| Crystal | Space group | Case | Functional | Remark | Volume [A^3/atom] | experiment |
|---|---|---|---|---|---|---|
| Cd5SeTe4 | #82 | - | PET-OMat-S+D3(BJ) (machine-learned potential) | - | 33 | - |
| hcp Tl | - | -0.5% biaxial strain in the (0001) plane | PW91 | doubtful: the k-mesh, or the interpolation on it, may be too coarse | 31 | unstrained Tl (P63/mmc): volume 28.04 Å³/atom (5 K, diffraction) |
| MoVSe4 | #187 | - | rev-vdW-DF2 | - | 20 | - |
| Zn4S3Se | #156 | - | r²SCAN | - | 20 | - |
| PdAu2Sn | #156 | at 8 GPa | GGA-PBEsol | - | 17 | - |
| TiBiFe2O6 | #146 | - | PET-OMat-S (machine-learned potential) | - | 12 | - |
| SiO2 | #139 | at 3 GPa | non-SCC DFTB (tight binding) | - | 16 | SiO2 (P3121) at ambient pressure: volume 12.58 Å³/atom (diffraction) |
| Ba2TiSnO6 | #123 | +1.5% uniaxial strain along [110] | rigid-ion Morse (force field) | - | 14 | - |
| TiAlAs | #43 | - | optB88-vdW | - | 16 | - |
| W | Im-3m | - | SevenNet-l3i5 (machine-learned potential) | - | 16 | volume 15.85 Å³/atom (298 K, diffraction) |
| CdHgSe2 | #156 | - | GGA-PBEsol | - | 29 | - |
| SbTaBi2I2 | #187 | - | optB88-vdW | - | 31 | - |